First-principles data

CaMgFeH6 (F-43m) / r2SCAN / bulk modulus K 72 GPa
cubic Ag3NbS4 (P-43m, No. 215) / GW (G₀W₀@PBE) / theoretical bandgap 2.64 eV
beta-Sn3N4, P63 before optimization / vdW-DF2 (remark: doubtful: it includes the strain energy of another functional's geometry) / ΔEf 0.45 eV per atom
hexagonal Mo3InSe3 (P63/m, No. 176), under biaxial strain of -3% in the (0001) plane / PBEsol / energy difference ΔE with respect to the unstrained lattice 7.787 meV atom⁻¹ / average in-plane stress (tensile positive) -1.831 GPa
tetragonal Sr2TiNbO6 (P4/mmm, No. 123), under biaxial strain of -2% in the (001) plane / RPBE / energy difference ΔE with respect to the unstrained lattice 12.38 meV atom⁻¹ / average in-plane stress (tensile positive) -7.860 GPa
orthorhombic PtNiAl2 (Pmn21, No. 31), [010] axis strained uniaxially by -4.5% / PBE / average volume per atom 13.7 Å3/atom
trigonal In2HfZrSi2 (P-3m1, No. 164) / LAK / theoretical bandgap 0.00 eV
hexagonal Cu7AuIn4 (P-6m2, No. 187), pressure: 8 GPa / PBEsol / a 4.374 Å / lattice constant c 10.51 Å / mass density 10.50 g cm⁻³ / average nearest-neighbor distance 2.535 Å / mean distance between the Cu site and its first-shell neighbors 2.775 Å
W2MoReS8 (Pmm2), +1.5% biaxial strain in the (010) plane / LDA / mean density of states in a window of roughly ±0.4 eV centred on EF 0.242 states/eV per atom
trigonal Zr3TaAl2C2 (P3m1, No. 156), [0001] axis strained uniaxially by -0.75% / r2SCAN / theoretical bandgap 0.00 eV
wurtzite InP (P63mc), +4.5% uniaxial strain along [0001] / PBEsol (remark: doubtful: the gap is so narrow that the bands may be inverted) / hole conductivity effective mass (directional harmonic mean) 0.086 m_e [expt.: InP (P63mc): hole mass 0.25 m_e (nanostructure, in the basal plane, magneto-photoluminescence up to 29 T)]
Sn3PbO4 (Cm) / rev-vdW-DF2 / average volume per atom 18.2 Å3/atom
orthorhombic VTaSi2 (Pmm2, No. 25) / MACE-MPA-0 (machine-learned potential) (remark: doubtful: it relaxed to a cell whose proportions differ from the given one's by over 8%; without LO-TO splitting) / top zone-centre optical mode 344 1/cm
demicheleite-(Cl) (BiSCl) (Pnma, No. 62), pressure: 3 GPa / LDA / electron effective mass m* 0.99 m_e
rhombohedral InBN2 (R3m, No. 160) / PBEsol (remark: doubtful) / static dielectric constant 31.8
monoclinic ordered Hf0.5Ti0.5I4 (C2, No. 5) / PBE+D3(BJ) / hole conductivity effective mass (directional harmonic mean) 0.612 m_e